C₄NbTa₃ (space group No. 25) was studied in GGA-PBEsol, where its density of states within about 0.2 eV of the Fermi level equals 0.850 states/eV per atom.
Al₅IrNi₂Ru₂ (space group No. 99) was studied in GGA-PBEsol, where its lattice constant a equals 2.968 Å, its lattice constant c equals 14.38 Å, its density equals 8.473 g/cm³, its mean distance to the nearest neighbour equals 2.521 Å, its shortest distance from Al to its first shell of neighbours equals 2.478 Å and its longest distance from Al to its first shell of neighbours equals 3.041 Å.
B2 IrLu (biaxial ε∥ = +1%, (001) plane) was studied in PBEsol+SOC (remark: doubtful), where its density of states within about 0.2 eV of the Fermi level equals 0.238 states/eV per atom and its mean Fermi velocity equals 2.419 10⁵ m/s.
Within GGA-PBEsol, Cu₂Si₄TaY (space group No. 99) is found to have a lattice constant a of 3.632 Å, a lattice constant c of 9.370 Å, a density of 6.842 g/cm³ and a mean distance to the nearest neighbour of 2.511 Å.
Within GGA-PBE, Mn₄SeTe₃ (space group No. 187) (remark: not the ground state) is found to have a density of states within about 0.2 eV of the Fermi level of 0.653 states/eV per atom, a spin polarisation near the Fermi level of -18.49 % and a largest spin moment on one atom of 4.173 μB.
Fe₆GaSn (space group No. 123) (P = 10 GPa) was studied in r2SCAN meta-GGA, where its net magnetic moment equals 1.80 μB/atom.
Within GGA-PBEsol, SeSn₃Zr₅ (space group No. 193) (biaxial ε∥ = +1.6%, (0001) plane) is found to have a volume of 21.5 Å³/atom.
Co₂GaY₆ (space group No. 71) was studied in GGA-PBE, where its largest spin moment on one atom equals 0.000 μB.
Within AM05, ClCs (space group No. 221) (biaxial ε∥ = -1.5%, (110) plane) (remark: without LO-TO splitting) is found to have a highest zone-center phonon frequency of 99 cm-1. As measured, ClCs (Pm-3m) has a highest zone-centre phonon of 101 cm⁻¹ (film, far-infrared transmission).
Within GGA-PBEsol, GeO₄Sn (space group No. 113) (+3% [001]/[110] shear strain) is found to have a mean distance to the nearest neighbour of 1.925 Å, a shortest distance from O to its first shell of neighbours of 1.884 Å and a longest distance from O to its first shell of neighbours of 2.080 Å.
S₅SeSn₂V (space group No. 156) (-1.6% axial strain in the [11̄00] direction) was studied in rev-vdW-DF2, where its mean transverse strain equals 0.457 %.
N₈Pb₃Si₃ (space group No. 146) was studied in PET-MAD-S 1.6 (machine-learned potential), where its volume equals 13.0 Å³/atom.